DFT-LDA run on rhombohedral WAl5 in R32, #155 finished: density of states within about 0.2 eV of the Fermi level = 0.257 states/eV per atom
r²SCAN run on Ni2Pd4Ge3 in Amm2, -2% biaxial strain in the (001) plane finished: volume = 13.9 Å³/atom
GGA-PBEsol run on trigonal LaNiO6I in P312, #149 (remark: without LO-TO splitting) finished: highest zone-center phonon frequency = 674 cm-1
r²SCAN run on CuAg3Au3In3 in P3m1 finished: density of states within about 0.2 eV of the Fermi level = 0.330 states/eV per atom
DFT-LDA run on monoclinic Pb3Zn3S2Se4 in Cm, #8 finished: mean electron effective mass = 0.43 m_e
DFT-LDA run on hexagonal SiHBr3 in P63, #173, P = 8 GPa (remark: without LO-TO splitting) finished: highest zone-center phonon frequency = 2290 cm-1
MACE-MPA-0 (machine-learned potential) run on tetragonal Fe4Co3Pd in I4/mmm, #139 (remark: doubtful: it relaxed to a cell whose proportions differ from the given one's by over 8%) finished: formation energy = 0.00 eV/atom
r²SCAN run on rhombohedral Mg7Se5Te2 in R3m, #160 finished: calculated band gap = 2.20 eV
r²SCAN run on rhombohedral FrCrF6 in R-3m, #166, ferromagnetic finished: volume = 18.0 Å³/atom
HSE run on cubic gallium(II) selenide in Fm-3m, #225 finished: formation energy = -0.38 eV/atom; vs observed: GaSe (P-6m2): formation enthalpy = -159 kJ/mol (298 K)
r²SCAN run on cubic TaCo4Cu in F-43m, #216, (001) plane strained biaxially by +3% (remark: doubtful) finished: net magnetic moment = 0.90 μB/atom
r²SCAN run on orthorhombic MnRu3Co2 in Amm2, #38 (remark: doubtful: a missing or small moment may come from starting with too little spin, or none) finished: formation energy = 0.24 eV/atom